Calculated properties

RuNi2Si6 (P-3m1); PET-OMat-S (machine-learned potential); elastic constant C44: 32.51 GPa; Poisson's ratio (Hill average): 0.403; longitudinal speed of sound in a polycrystal: 6.166 km/s; transverse speed of sound in a polycrystal: 2.489 km/s; elastic Debye temperature: 348.4 K
Pt; DFT-PBE; elastic constant C44: 75.10 GPa; Poisson's ratio (Hill average): 0.386; longitudinal speed of sound in a polycrystal: 4.028 km/s; transverse speed of sound in a polycrystal: 1.737 km/s; elastic Debye temperature: 233.7 K [observed: C44 76 GPa (fcc), Poisson's ratio 0.38 (polycrystal, 295 K), longitudinal speed of sound 4.15 km/s, transverse speed of sound 1730 m/s (293 K), Debye temperature 234 K (bulk value, not surface)]
ordered Ge₁.₅Si₁.₅N₄ (R3); PET-MAD-S 1.6 (machine-learned potential); elastic constant C44: 116.3 GPa; Poisson's ratio (Hill average): 0.269; Vickers hardness (empirical estimate): 20.09 GPa; longitudinal speed of sound in a polycrystal: 9.425 km/s; transverse speed of sound in a polycrystal: 5.296 km/s; elastic Debye temperature: 805.0 K
niobium aluminum nitride (Nb₄AlN₅) (R3̄m); MACE-MPA-0 (machine-learned potential); elastic constant C44: 148.1 GPa